Calculated properties

UO2F2 [R-3m], sheet, 1 layer / SOGGA / electron affinity 6.29 eV
Au₂Al(010) slab [Cmc2₁], 13.3 Å film / DFT-HSE06 (remark: doubtful: it includes the strain energy of another functional's geometry) / E_surf 1.17 J m-2
Fr2CuF6 [Fm-3m], neutral O interstitial, 36-atom cell, from the pure elements / r2SCAN+rVV10 (remark: doubtful: the cells may differ in a second way, such as a distortion that only some of them made, so their differences needn't come from the stated change) / ΔE_f 2.01 eV
cesium hexafluorotitanate (Cs₂TiF₆) [Fm3̄m], (110) slab, 12.7 Å film / DFT-r2SCAN / electron affinity 3.30 eV
Mg₄STe₃ [Pmm2], P_S, 1 in 4 / DFT-PBEsol / total spin moment per cell 1 μB / maximum site-projected spin moment 0.396 μB
zircon-type LuVO4 [I41/amd], P substituting for O, 4.17% P / DFT-HSE06 / calculated largest E_g near the Fermi energy 1.475 eV / calculated E_LUMO − E_HOMO 1.475 eV / total spin moment per cell 1 μB / maximum site-projected spin moment 0.369 μB [experiment: undoped LuVO4 (I41/amd): band gap = 3.79 eV (normal-incidence reflectance maximum)]
ZrNbN(110) slab [P4/nmm], 9.3 Å film / HSE12s / calculated band gap E_g 0.00 eV
CuSiO3 [Pmma], Fe substituting for Si, 1 in 6 / DFT-HSE06 (remark: not the ground state; doubtful: the run may have ended in a false, metastable or unconverged electronic or spin state) / calculated largest E_g near the Fermi energy 2.171 eV / total spin moment per cell 2 μB / maximum site-projected spin moment 3.956 μB [experiment: undoped CuSiO3 (dehydrated dioptase, R-3): band gap = 3.52 eV (powder, 300 K, UV-VIS reflectance)]
CaPd₄In₂(100) slab [P4₂/mnm], 7.8 Å film / r2SCAN+rVV10 (remark: doubtful) / N(E) within ~0.2 eV of E_F 0.461 states/eV per atom
palmierite-type strontium orthovanadate, Sn_V, 25% Sn / DFT-HSE06 (remark: doubtful: the cell's symmetry or starting geometry may have kept it from a lower structure) / calculated E_LUMO − E_HOMO 0.000 eV / maximum site-projected spin moment 0.317 μB
PtNiAl₃ [P3m1], neutral V_Al (site 6 of 9), 45-atom cell, from the pure elements / r2SCAN+rVV10 / ΔE_f 2.96 eV
ScNiCu [I4mm] / DFT-r2SCAN / N(E) within ~0.2 eV of E_F 0.712 states/eV per atom / average Fermi velocity 3.427 10⁵ m/s
Ge₆Se₅S [Imm2] / rev-vdW-DF2 / N(E) within ~0.4 eV of E_F 0.109 states/eV per atom / E_mix (ref. GeS and GeSe, both Amm2) 3.203 meV/atom
Mo₄CP [I422] / optB88-vdW (remark: doubtful: it includes the strain energy of another functional's geometry) / E_mix (ref. Mo₂P and Mo₂C, both I4/mcm) 116.2 meV/atom
Th2Pd2In [P4/mbm], Mg substituting for In, 1 in 6 / DFT-HSE06 / substitution energy 0.79 eV
CsKCd₂P₂(112̄0) slab [P3̄m1], 6.6 Å film / HLE17 / ionisation energy 4.41 eV
V5Ga2Si [I4/mcm], Al substituting for Ga, 25% Al / DFT-HSE06 / N(E) within ~0.4 eV of E_F 0.402 states/eV per atom
TaCoAl₂ [P4/mmm] / PET-OMat-S (machine-learned potential) / atomic volume 14.1 Å^3/atom
CdHg3Se4 [I-42m], As substituting for Se, 1 in 16 / r2SCAN+rVV10 (remark: doubtful: the moment doesn't fit the electron count, so bands are partly filled on this k-mesh) / total spin moment per cell 0.500 μB / maximum site-projected spin moment 0.117 μB
CaCu₂Al(112̄0) slab [R3̄m], 12.6 Å film / DFT-HSE06 (remark: doubtful: it includes the strain energy of another functional's geometry) / E_surf 1.23 J m-2
Ni₈N(111) slab [Fm3̄m], 4.1 Å film / DFT-r2SCAN / work function Φ 5.14 eV
RbK₂OsO₄(100) slab [I4̄m2], 6.3 Å film / LDA+SOC / magnetic moment per atom 0.12 μB/atom
VMoC(112̄0) slab [P3m1], 4.4 Å film / HSEsol (remark: doubtful: it includes the strain energy of another functional's geometry) / E_surf 3.73 J m-2
Ta4W2Mo3 [P-3m1] / DFT-PBEsol / atomic volume 16.3 Å^3/atom